Calculated properties

Calculations on a neutral Sn vacancy (site 1 of 2) in Sn3GeO8 (space group Immm) (24-atom cell) with PBEsol yield an average outward breathing displacement of the defect's nearest neighbours of 0.042 Å and a maximum change in position of a host atom of 0.084 Å. Calculations on a two-dimensional crystal of CdSnS₂ (space group R3m) (3L) with PBE0@PBE yield a calculated Eg of 2.0 eV. With r2SCAN, we obtain for the (010) surface plane of orthorhombic Mo₂NiB₂ (6.7 Å thick film) an electron work function of 5.1 eV. Calculations on YSc2AlN4 (space group C2/m) with MACE-MPA-0 (machine-learned potential) yield an average volume per atom of 12 Å^3/atom. Calculations on the (001) surface plane of rutile RuO₂ (4.6 Å thick film) with PBEsol yield an average distance from each atom to its closest neighbor of 1.863 Å, a separation of the film's two opposite outermost atomic planes of 2.948 Å and a shortest interatomic contact of 1.841 Å. With HSE06, we obtain for a two-dimensional crystal of PbSb₂Te₄ a calculated Eg of 1.1 eV. When PbSe (Fm-3m) is measured, the volume is 28.67 Å³/atom (298 K, diffraction). With PBEsol, we obtain for clausthalite (PbSe) an average volume per atom of 28 Å^3/atom. With r2SCAN, we obtain for the (0001) surface plane of GaInO₃ (space group R3̄) (4.7 Å thick film) an ionization energy of 5.4 eV. With PBE, we obtain for L10 NiPd a D(E) averaged from about 0.2 eV below to about 0.2 eV above EF of 1.577 states/eV per atom, a mean Fermi velocity ⟨vF⟩ of 2.916 10⁵ m/s, a DOS spin polarization near EF of -74.18 % and a maximum spin magnetic moment on a single atom of 0.776 Bohr magnetons. With SevenNet-l3i5 (machine-learned potential), we obtain for CoAg (space group P6̄m2) a bulk modulus K of 136 GPa. Calculations on a neutral C interstitial in 6R-CaSi₂ (Ca-rich limit, 24-atom supercell) with r2SCAN yield a ΔEf of 2.3 eV. Calculations on Cu3Au-type Ag₃Au with PBEsol yield an average volume per atom of 17 Å^3/atom. Calculations on the (11-20) surface of HfZrRu2Sb2 (space group R3m) (4.4 Å film) with PBE yield an electron work function of 3.6 eV. With PBEsol, we obtain for InGaSb₂ (space group P3m1) an a-axis lattice constant of 4.453 Å, a cell length c of 7.354 Å, a ρ of 5.629 g/cm³, an average distance from each atom to its closest neighbor of 2.698 Å and an average distance from Sb to its 4 nearest neighbors of 2.739 Å. With PBEsol, we obtain for the (101) surface plane of PtGe₄ (space group P4/nbm) (5.7 Å thick film) an electron work function of 4.6 eV. Calculations on a two-dimensional crystal of Ga₂TeSe (space group R3m) (2L) with PBE+D3(BJ) (remark: doubtful) yield an EA of 4.5 eV. Calculations on the (112̄0) surface plane of ZnGeN₂ (space group R3m) (9.7 Å thick film) with LDA+U (remark: doubtful: it includes the strain energy of another functional's geometry) yield a surface formation energy of 1.6 J m⁻². With r2SCAN, we obtain for a Cl-on-O substitution (next to 4 Be) in Be₃CuO₄ (space group Amm2) (1/16 substitution) a net spin magnetisation per cell of 3 Bohr magnetons and a maximum spin magnetic moment on a single atom of 0.528 Bohr magnetons. With PBEsol, we obtain for SnSi3 (space group P1) a D(E) averaged from about 0.4 eV below to about 0.4 eV above EF of 0.149 states/eV per atom. Calculations on Pd₅Pt₃Ge₄Si₄ (space group Pm) with PBEsol (remark: doubtful: the k-mesh, or the interpolation on it, may be too coarse) yield an a-axis lattice constant of 5.642 Å, a unit-cell parameter b of 3.575 Å and a cell length c of 12.17 Å. Calculations on the (112̄0) surface plane of CuPt-ordered Ga₂AsSb (4.2 Å thick film) with PBE yield a surface formation energy of 0.4 J m⁻². Calculations on the (11-20) surface of Mg3O2Se (space group P-3m1) (5.0 Å film) with PBE yield an ionization energy of 4.3 eV. Calculations on Ta₂NbSi₆ (space group C222) with PBEsol yield an average volume per atom of 14 Å^3/atom. With PBEsol, we obtain for the (001) surface plane of ramsdellite MnO₂ (space group Pnma) (4.6 Å thick film) (remark: not the ground state) an average distance from each atom to its closest neighbor of 1.815 Å, a separation of the film's two opposite outermost atomic planes of 4.269 Å and a shortest interatomic contact of 1.769 Å. With HSE06@PBE, we obtain for a (110) film of SnSeS (about 8 Å thick ({100} on the underlying cubic axes), with O for the outermost S) a calculated lowest direct bandgap of 1.426 eV. With PBE, we obtain for a neutral H interstitial in AgO (space group P4₂/mmc) (simulation box of 32 atoms) a D(E) averaged from about 0.4 eV below to about 0.4 eV above EF of 0.460 states/eV per atom. With PBE, we obtain for the (001) surface of HfGeO4 (space group I41/a) (10.5 Å film) an EA of 4.0 eV. Calculations on a neutral Zr vacancy in ZrMo₂ (space group I4₁/amd) (in-plane strain: -0.8% biaxial, plane: (001), cell size: 24 atoms, μ_Mo at the Mo-rich limit) with r2SCAN yield a ΔEf of 5.2 eV. With LDA, we obtain for a neutral N vacancy (site 2 of 2) in beta-Ge₃N₄ (space group P6₃/m) (N-rich limit, 28-atom supercell) (remark: doubtful: it includes the strain energy of another functional's geometry) a ΔEf of 3.6 eV. Calculations on Ga substituting for Si in TiGeSi (space group F222) (1 in 12) with r2SCAN yield a substitution energy E_sub of 0.2 eV. Calculations on TiNiSn (space group I-4m2) (under +0.75% of biaxial strain in the (001) plane) with PBE yield a calculated widest band gap in the vicinity of the Fermi level of 0.392 eV and a calculated energy gap between occupied and unoccupied states of 0.392 eV. With r2SCAN+D3(BJ)-ATM, we obtain for the (110) surface plane of NbN (space group I4₁md) (17.5 Å thick film) an EA of 2.5 eV.